r2SCAN+rVV10 gives NdFeSi [P4/nmm] a V/N of 19 Å³ per atom.
r2SCAN predicts that Ba2CdZrO5 [Ima2] has a V/N of 17 Å³ per atom.
r2SCAN predicts that Au3MnSn4 [P6_3mc] has a mass density of 10.04 g/cm3, a formation energy with respect to competing phases of 22 meV atom⁻¹, a cohesive energy of 3.46 eV/atom and a D(E_F) of 0.29 per eV per atom.
r2SCAN gives GeMg11S4Se8 [R-3m] a mass density of 3.85 g/cm3, a formation energy with respect to competing phases of 50 meV atom⁻¹ and a cohesive energy of 3.67 eV/atom.
r2SCAN gives a LiMo6Na3Se8(001) slab [P-1] (remark: may be polar) a surface energy of 0.5 J/m².
In the lab, Ag (Fm-3m) shows a volume of 17.06 Å³/atom (diffraction). PBEsol predicts that Ag [C2/m] has a V/N of 18 Å³ per atom.
r2SCAN gives Be3Ga7Ir8Pt2 [P4mm] a net magnetization of 0.0 Bohr magnetons per atom.
HSE06 gives Li2O6RbSc3 [P2/m] a calculated min. direct gap of 5.18 eV.
r2SCAN+rVV10 predicts that the (111) surface of Y2ZnSe4 [Pnma] has a surface energy of 0.7 J/m².
r2SCAN+rVV10 gives a neutral vacancy on the selenium sublattice (VSe) in AlAs2Ca2Li3Se2 [P2/m] a change in net magnetic moment per vacancy of 0.00 Bohr magnetons.
r2SCAN gives a HfO6Sn2(110) slab [P4_2/mnm] (remark: on (110), C next to Hf, H to O) a r2SCAN energy of CH4 fragments coadsorbed on neighboring sites of 0.00 eV.
As measured, Bi4O7 (P-1) has a bulk modulus of 101 GPa (synchrotron powder XRD in a diamond anvil cell). r2SCAN gives Bi4O7 [P-1] a bulk elastic modulus of 79 GPa.
r2SCAN predicts that MoNbS3 [P6_322] has a V/N of 17 Å³ per atom.
r2SCAN gives UMo6S8 [R-3] a ΔH_f of -1.0 eV/atom.
r2SCANh predicts that Ag7BaF48FeV7 [C2/m] (remark: the magnetic order is undecided) has a net magnetization of 0.1 Bohr magnetons per atom.
r2SCAN gives Cd2S4Si [Fddd] a ΔH_f of -0.7 eV/atom.
HSE06 predicts that chalcopyrite As2BeSi has a calculated min. direct gap of 1.64 eV.
r2SCAN predicts that B2MgSi [P4_2/mmc] has a calculated band gap E_g of 0.0 eV.
r2SCAN predicts that the (11-20) surface of HfCo2 [P63/mmc] has a surface energy of 2.5 J/m².
r2SCAN predicts that Al4Nb10Zn [I4/m] has an average energy of a set of vacancies of 2.40 eV.
r2SCAN gives Al4MgTi5 [P4/m] a highest magnetic moment on any atom of 0.84 Bohr magnetons, a saturation magnetic polarisation J_s of 0.00 T, a Fermi-level spin polarization magnitude of 0.00 % and an energy by which FM order is favored over the best competing order of -8 meV per magnetic atom.
r2SCAN gives a neutral C vacancy in TiTaW2C4 [P-3m1] a change in net magnetic moment per vacancy of 0.00 Bohr magnetons.
r2SCAN gives B18Hf8K [P6/mmm] a mass density of 9.87 g/cm3, a formation energy with respect to competing phases of 46 meV atom⁻¹, a cohesive energy of 6.96 eV/atom and a D(E_F) of 0.11 per eV per atom.
r2SCAN gives Al2GaInSb4 [I-4] a ΔH_f of -0.2 eV/atom.